Q: What does rVV10 give for MgGe2PbO5 (P3m1) (at 2 GPa)?
A: The cell length a is 3.358 Å, the c-axis lattice parameter is 13.24 Å, the theoretical density is 5.868 g/cm³, the average nearest-neighbour interatomic distance is 2.119 Å, the smallest first-neighbour distance of magnesium is 1.939 Å and the maximum distance from Mg to its first-shell neighbors is 1.939 Å.

Task: estimate the DFT (PBEsol) result for WSiC2 (P6_3mc) (at 5 GPa).
Answer: cell length a 3.058 Å, c-axis lattice parameter 11.15 Å, theoretical density 8.679 g/cm³, average nearest-neighbour interatomic distance 1.916 Å and average distance from the W site to its 4 nearest neighbors 2.039 Å

Q: What does DFT (PBE) give for YFeCu (Imma) (+1% biaxial strain parallel to (001))?
A: The cell length a is 5.122 Å, the lattice parameter b is 5.218 Å, the c-axis lattice parameter is 7.466 Å, the theoretical density is 6.934 g/cm³, the average nearest-neighbour interatomic distance is 2.727 Å and the smallest first-neighbour distance of yttrium is 3.011 Å.

Q: What does r2SCAN meta-GGA give for Sr2PbSnO6 (I4/m) (at 6 GPa)?
A: The cell length a is 5.685 Å, the c-axis lattice parameter is 8.370 Å, the theoretical density is 7.331 g/cm³ and the average nearest-neighbour interatomic distance is 2.150 Å.

Task: estimate the DFT (PBE) result for tetragonal BaTiO3 (+1.5% biaxial strain parallel to (001)).
Answer: cell length a 4.056 Å, c-axis lattice parameter 4.128 Å, theoretical density 5.702 g/cm³, average nearest-neighbour interatomic distance 2.109 Å, smallest first-neighbour distance of titanium 1.823 Å and maximum distance from Ti to its first-shell neighbors 2.035 Å
As measured, unstrained BaTiO3 (P4mm) has a density of 6.02 g/cm³ (300 K). As measured, unstrained BaTiO3 (tetragonal, P4mm) has a = 3.995, c = 4.034 Å (298 K).

Q: What does DFT (PBE) give for Fe3Pt3PdNi5 (Pm) (+1% uniaxial strain along [100])?
A: The cell length a is 5.326 Å, the lattice parameter b is 3.689 Å, the c-axis lattice parameter is 8.336 Å, the theoretical density is 12.32 g/cm³, the average nearest-neighbour interatomic distance is 2.544 Å and the smallest first-neighbour distance of iron is 2.475 Å.

Task: estimate the PBE+D3(BJ) result for Mo3ReS4Se4 (P3m1) (at 4 GPa).
Answer: cell length a 3.157 Å, c-axis lattice parameter 23.91 Å, theoretical density 7.387 g/cm³, average nearest-neighbour interatomic distance 2.437 Å, smallest first-neighbour distance of molybdenum 2.387 Å and maximum distance from Mo to its first-shell neighbors 2.506 Å

Task: estimate the r2SCAN meta-GGA result for Ca2H3PO6 (P-62m).
Answer: cell length a 6.497 Å, c-axis lattice parameter 3.417 Å, theoretical density 2.793 g/cm³, average nearest-neighbour interatomic distance 1.397 Å, smallest first-neighbour distance of phosphorus 1.475 Å and maximum distance from P to its first-shell neighbors 1.475 Å

Q: What does DFT (PBE) give for KScZn2F8 (Cm)?
A: The cell length a is 15.83 Å, the lattice parameter b is 3.861 Å, the c-axis lattice parameter is 5.649 Å, the theoretical density is 3.530 g/cm³, the average nearest-neighbour interatomic distance is 2.035 Å and the ∠(a, c) of the conventional cell is 92.15 degrees.

Task: estimate the rVV10 result for α-MoCl3 (-3.6% biaxial strain parallel to (001)).
Answer: cell length a 5.928 Å, lattice parameter b 9.499 Å, c-axis lattice parameter 6.420 Å, theoretical density 3.885 g/cm³, average nearest-neighbour interatomic distance 2.423 Å and smallest first-neighbour distance of chlorine 2.389 Å
As measured, MoCl3 (C2/m) has a = 6.112, b = 9.782, c = 6.315 Å (300 K, powder X-ray diffraction, on the paper's own axes). As measured, unstrained MoCl3 (α, C2/m) has a density of 3.74 g/cm³.

Q: What does DFT (PBE) give for MgY2GeS6 (P-6m2)?
A: The cell length a is 4.233 Å, the c-axis lattice parameter is 15.28 Å, the theoretical density is 3.271 g/cm³, the average nearest-neighbour interatomic distance is 2.526 Å, the smallest first-neighbour distance of germanium is 2.406 Å and the maximum distance from Ge to its first-shell neighbors is 2.444 Å.

Task: estimate the DFT (PBEsol) result for V2NbMoO8 (Cmmm).
Answer: cell length a 6.583 Å, lattice parameter b 6.712 Å, c-axis lattice parameter 5.704 Å, theoretical density 5.518 g/cm³, average nearest-neighbour interatomic distance 1.942 Å and smallest first-neighbour distance of vanadium 1.930 Å

Q: What does DFT (PBE) give for HfMoN2 (P-6m2) (-1% biaxial strain parallel to (0001))?
A: The cell length a is 2.975 Å, the c-axis lattice parameter is 5.612 Å, the theoretical density is 11.68 g/cm³, the average nearest-neighbour interatomic distance is 2.194 Å, the smallest first-neighbour distance of hafnium is 2.268 Å and the maximum distance from Hf to its first-shell neighbors is 2.268 Å.

Task: estimate the DFT (PBE) result for BaSrTi2O6 (Pmm2).
Answer: cell length a 3.955 Å, lattice parameter b 7.909 Å, c-axis lattice parameter 4.095 Å, theoretical density 5.401 g/cm³ and average nearest-neighbour interatomic distance 2.072 Å

Task: estimate the DFT (PBEsol) result for Fe2OSe (Cmmm) (+1% biaxial strain parallel to (001)).
Answer: cell length a 5.478 Å, lattice parameter b 5.494 Å, c-axis lattice parameter 3.509 Å, theoretical density 6.500 g/cm³, average nearest-neighbour interatomic distance 2.108 Å and smallest first-neighbour distance of iron 1.939 Å

Task: estimate the DFT (PBEsol) result for NbWCo6 (P-6m2) (-2.4% biaxial strain parallel to (0001)).
Answer: cell length a 4.945 Å, c-axis lattice parameter 4.126 Å, theoretical density 11.98 g/cm³, average nearest-neighbour interatomic distance 2.401 Å, smallest first-neighbour distance of niobium 2.473 Å and maximum distance from Nb to its first-shell neighbors 2.546 Å

Task: estimate the DFT (PBE) result for CdHgPCl (Pmm2) (+1.2% biaxial strain parallel to (010)).
Answer: cell length a 4.490 Å, lattice parameter b 4.575 Å, c-axis lattice parameter 5.869 Å, theoretical density 5.226 g/cm³, average nearest-neighbour interatomic distance 2.542 Å and smallest first-neighbour distance of mercury 2.440 Å

Task: estimate the DFT (PBE) result for MgZn4O5 (R3m) (-0.75% biaxial strain parallel to (0001)).
Answer: cell length a 3.243 Å, c-axis lattice parameter 40.10 Å, theoretical density 4.990 g/cm³, average nearest-neighbour interatomic distance 1.990 Å, smallest first-neighbour distance of oxygen 1.976 Å and maximum distance from O to its first-shell neighbors 2.000 Å

Task: estimate the DFT (PBE) result for Ag2Cd (Immm).
Answer: cell length a 3.048 Å, lattice parameter b 4.142 Å, c-axis lattice parameter 8.971 Å, theoretical density 9.624 g/cm³, average nearest-neighbour interatomic distance 2.968 Å and smallest first-neighbour distance of cadmium 2.979 Å

Task: estimate the r2SCAN meta-GGA result for Ge7Si (Pmn2_1).
Answer: cell length a 3.976 Å, lattice parameter b 13.12 Å, c-axis lattice parameter 6.872 Å, theoretical density 4.970 g/cm³ and average nearest-neighbour interatomic distance 2.427 Å

Q: What does r2SCAN meta-GGA give for W7Mo (P-4m2) (+3% uniaxial strain along [110])?
A: The cell length a is 5.100 Å, the c-axis lattice parameter is 5.027 Å, the theoretical density is 17.58 g/cm³, the average nearest-neighbour interatomic distance is 2.601 Å, the smallest first-neighbour distance of tungsten is 2.513 Å and the maximum distance from W to its first-shell neighbors is 3.160 Å.

Task: estimate the PBE+D3(BJ) result for HfPtSe4 (P2/m) (uniaxial strain ∥ [001]: +1%).
Answer: cell length a 5.859 Å, lattice parameter b 3.737 Å, c-axis lattice parameter 6.171 Å, theoretical density 8.478 g/cm³, average nearest-neighbour interatomic distance 2.576 Å and smallest first-neighbour distance of platinum 2.545 Å

Q: What does r2SCAN meta-GGA give for LiLaTi2O6 (I-42m) (at 6 GPa)?
A: The cell length a is 5.327 Å, the c-axis lattice parameter is 7.713 Å, the theoretical density is 5.123 g/cm³, the average nearest-neighbour interatomic distance is 2.027 Å, the smallest first-neighbour distance of lanthanum is 2.465 Å and the maximum distance from La to its first-shell neighbors is 2.663 Å.

Q: What does DFT (PBE) give for In5AlP6 (Pm) (+0.5% biaxial strain parallel to (001))?
A: The cell length a is 7.235 Å, the lattice parameter b is 4.179 Å, the c-axis lattice parameter is 10.15 Å, the theoretical density is 4.255 g/cm³, the average nearest-neighbour interatomic distance is 2.515 Å and the smallest first-neighbour distance of indium is 2.557 Å.

Task: estimate the DFT (PBE) result for ZrO2 (Pca21) (-3.6% biaxial strain in the (100) plane).
Answer: cell length a 5.451 Å, lattice parameter b 4.915 Å, c-axis lattice parameter 4.944 Å, theoretical density 6.179 g/cm³, average nearest-neighbour interatomic distance 2.049 Å and smallest first-neighbour distance of zirconium 2.016 Å
Experimentally, ZrO2 (Pca21) has a = 5.26, b = 5.068, c = 5.077 Å (diffraction, on the paper's own axes). Experimentally, unstrained ZrO2 (phase not stated) has a density of 5.89 g/cm³.

Task: estimate the DFT (PBE) result for CdZnSn2O6 (R3) (-1% biaxial strain parallel to (0001)).
Answer: cell length a 5.424 Å, c-axis lattice parameter 14.84 Å, theoretical density 6.737 g/cm³, average nearest-neighbour interatomic distance 2.080 Å, smallest first-neighbour distance of cadmium 2.224 Å and maximum distance from Cd to its first-shell neighbors 2.487 Å

Q: What does DFT (PBE) give for Tl2LiInCl6 (P-3m1) (uniaxial strain ∥ [0001]: -1%)?
A: The cell length a is 7.227 Å, the c-axis lattice parameter is 6.308 Å, the theoretical density is 4.325 g/cm³, the average nearest-neighbour interatomic distance is 2.707 Å, the smallest first-neighbour distance of indium is 2.539 Å and the maximum distance from In to its first-shell neighbors is 2.539 Å.

Q: What does DFT (PBEsol) give for ZrSiC2 (R3m)?
A: The cell length a is 3.285 Å, the c-axis lattice parameter is 16.88 Å, the theoretical density is 4.528 g/cm³ and the average nearest-neighbour interatomic distance is 1.970 Å.

Task: estimate the DFT (PBEsol) result for LiSbS2 (Pmmm) (at 2 GPa).
Answer: cell length a 3.411 Å, lattice parameter b 3.552 Å, c-axis lattice parameter 6.944 Å, theoretical density 3.806 g/cm³, average nearest-neighbour interatomic distance 2.410 Å and smallest first-neighbour distance of lithium 2.361 Å

Q: What does DFT (PBEsol) give for InSbNi2O6 (R3)?
A: The cell length a is 5.203 Å, the c-axis lattice parameter is 13.97 Å, the theoretical density is 6.842 g/cm³, the average nearest-neighbour interatomic distance is 2.017 Å, the smallest first-neighbour distance of oxygen is 2.001 Å and the maximum distance from O to its first-shell neighbors is 2.267 Å.
When it is measured, a = 5.217, c = 14.017 Å (trigonal corundum-related Ni3TeO6 type, 295 K, hexagonal setting, X-ray powder diffraction).

Task: estimate the DFT (PBE) result for Sn2GeTe3 (P-3m1).
Answer: cell length a 4.423 Å, c-axis lattice parameter 10.91 Å, theoretical density 6.222 g/cm³, average nearest-neighbour interatomic distance 3.111 Å, smallest first-neighbour distance of tellurium 3.039 Å and maximum distance from Te to its first-shell neighbors 3.188 Å

Task: estimate the DFT (PBE) result for Co3Pt3Ni2 (R3m).
Answer: cell length a 2.667 Å, c-axis lattice parameter 50.95 Å, theoretical density 13.96 g/cm³ and average nearest-neighbour interatomic distance 2.552 Å